Computed values

According to DFT-HSE06, cubic AlScYAg in F-43m has a computed band gap of 0.0 eV.
According to HSE03+SOC, NbWGe2Si2 in P4mm has a computed band gap of 0.0 eV.
At the DFT-HSE06 level, orthorhombic ordered Hf0.5Ti0.5Nb4 in Cmmm (ε_biax = +1.5% in the (010) plane) shows a computed band gap of 0.0 eV.
Measurements on Ga2HgS4 (I-4) find a band gap of 2.84 eV (single crystal, photoelectric measurements). At the DFT-PBEsol level, defect chalcopyrite Ga2HgS4 shows a computed band gap of 1.6 eV.
Measurements on unstrained SnS2 (4-layer polytype, P63mc) find a band gap of 2.22 eV (optical absorption). At the PBEsol+D3 level, 4H-SnS2 in P63mc (+4.5% biaxial strain in the (0001) plane, other dimensions held) shows a computed band gap of 0.9 eV.
According to DFT-HSE06, monoclinic CdBeSe2 in Cm (P = 0.5 GPa) has a computed band gap of 2.5 eV.
According to HSEsol, MgLaCuP2 in P3m1 (on the lattice of MgYCuP2) has a computed band gap of 0.8 eV.
According to DD-r²SCANH, B2NP in Pmc21 (-2.4% biaxial strain in the (100) plane) has a computed band gap of 1.5 eV.
According to r²SCAN+SOC, cubic In2PtLi in Fm-3m has a computed band gap of 0.0 eV.
According to DFT-HSE06, Li2LaO6I in R-3 (at 8 GPa) has a computed band gap of 5.2 eV.
At the r²SCAN+rVV10 level, tetragonal In2NiCo in P4/mmm shows a computed band gap of 0.0 eV.
According to HISS, orthorhombic Ga3Ir3TiHf2Mg3 in Imm2 (ε_biax = +1.2% in the (001) plane) has a computed band gap of 1.6 eV.
At the r²SCAN+rVV10 level, cubic AlNiRuSc in F-43m shows a computed band gap of 0.0 eV.
According to DFT (LDA), tetragonal CoSc2 in I4/mcm has a computed band gap of 0.0 eV.
At the HISS level, rhombohedral Al2Sc5N7 in R-3m (ε_biax = +1% in the (0001) plane) shows a computed band gap of 1.9 eV.
When unstrained C (diamond, Fd-3m) is measured, the band gap is 5.3 eV (298 K). At the DFT-HSE06 level, C in Fd-3m (-1.5% biaxial strain in the (110) plane) shows a computed band gap of 5.2 eV.
At the optB88-vdW level, AlGa2PAs2 in I-4m2 shows a computed band gap of 1.0 eV.
At the HSE12 level, AgCuZnSiSe4 in I-4 (+1% biaxial strain in the (100) plane, other dimensions held) shows a computed band gap of 1.8 eV.
As measured, Ta2Si (I4/mcm) has a band gap of 0 eV (metallic, no gap). At the DFT-HSE06 level, trigonal Ta2Si in P-3m1 shows a computed band gap of 0.0 eV.
According to SCAN+rVV10, orthorhombic NiCoZrHf in Amm2 has a computed band gap of 0.0 eV.
At the HSEsol+SOC level, hexagonal CuInLa2Si2 in P-6m2 shows a computed band gap of 0.0 eV.
At the DFT (LDA) level, rhombohedral Zn3Ca2O5 in R3m shows a computed band gap of 1.2 eV.
At the HISS level, hexagonal CuSrSb in P63/mmc shows a computed band gap of 0.7 eV.
Experimentally, HfSe2 (P-3m1) has a band gap of 1.1 eV. At the PBE0 level, orthorhombic HfSe2 in Fddd shows a computed band gap of 1.7 eV.
At the DFT-HSE06 level, tetragonal CuTbP2 in I-4m2 shows a computed band gap of 0.0 eV.
At the r²SCAN+SOC level, Al2NP in R3m (on the lattice of Ga2NP) (remark: doubtful: the gap is so narrow that the bands may be crossed or inverted) shows a computed band gap of 0.1 eV.
At the DFT-PBEsol level, orthorhombic MoZr3 in Cmmm (using the Ta3Mo cell parameters) shows a computed band gap of 0.0 eV.
According to DD-RSH-CAM, Ca2PbTe3 in Immm has a computed band gap of 2.3 eV.
At the HSEsol level, B3P2Bi in P3m1 shows a computed band gap of 0.0 eV.
At the HISS level, tetragonal Rh2NiTi3 in P4/mmm (using the Ti3IrRh2 cell parameters) shows a computed band gap of 0.0 eV.
At the DFT-HSE06 level, MgHg2ZnSe4 in R3m shows a computed band gap of 0.9 eV.
At the DFT-HSE06 level, rhombohedral SnPb4Se2Te3 in R3m shows a computed band gap of 0.6 eV.